Simulation summary

## rhombohedral NiCo3Si4 (R3), -1.2% uniaxial strain parallel to [0001]
PET-MAD-S 1.6 (machine-learned potential) results
volume: 10.5 Å^3/atom

## trigonal Ta2SrBa3O9 (P-3m1), -2% isotropic strain within the (11-20) plane
PBEsol results
volume: 15.1 Å^3/atom
lab value: unstrained Ta2SrBa3O9 (P63/mmc): volume = 16.34 Å³/atom (diffraction)

## Ni3Sn2Sb2 (Cm), -0.8% biaxial strain in the (001) plane
PBEsol results
longest Ni bond length in the first coordination shell: 2.826 angstrom
out-of-plane strain normal to (001): 0.776 %

## rhombohedral Ru11Mo (R32), +1% uniaxial strain parallel to [1-100]
PBE results
volume: 14.0 Å^3/atom

## 8H-ZnS (P63mc)
Stillinger-Weber (force field) results
volume: 19.7 Å^3/atom
lab value: volume = 19.71 Å³/atom (8-layer polytype, diffraction)

## monoclinic ordered CuInS0.5Se1.5 (C2), +4.5% isotropic strain within the (100) plane
LDA results
length of lattice vector a: 12.16 angstrom
lattice parameter b: 5.889 angstrom
lattice parameter c: 5.899 angstrom
ρ: 5.623 g cm⁻³
mean nearest-neighbour (NN) spacing: 2.375 angstrom
min. Se–1NN distance: 2.398 angstrom

## Mo3Se5S, two-dimensional (2D) nanosheet, biaxially strained in plane by +1.5%
CHGNet 0.3.0+D3(BJ) (machine-learned potential) results
ΔE vs. the undeformed cell: 6.107 meV atom⁻¹
mean in-plane 2D stress (positive = tensile): 2.182 N/m

## PbZn2SSe2 (P-3m1)
PBE results
ρ: 6.787 g cm⁻³
mean nearest-neighbour (NN) spacing: 2.728 angstrom
length of lattice vector a: 3.898 angstrom
lattice parameter c: 9.816 angstrom
⟨dNN⟩ (Zn site, 6-fold coordination): 2.664 angstrom

## GeSiC2 (R3m), +0.5% biaxial strain in the (11-20) plane
optB88-vdW results
volume: 11.5 Å^3/atom

## monoclinic ordered Ga0.5In0.5N (Cm)
MACE-MPA-0+D3(BJ) (machine-learned potential) results
volume: 13.4 Å^3/atom

## fcc LaH3, +1% uniaxial strain parallel to [110]
PBE results
remark: doubtful
near-Fermi-level density of states (DOS, window half-width ≈ 0.2 eV): 0.023 states/eV per atom

## rhombohedral ZnSnS2 (R3m)
LDA results
theoretical minimum direct band gap: 1.079 eV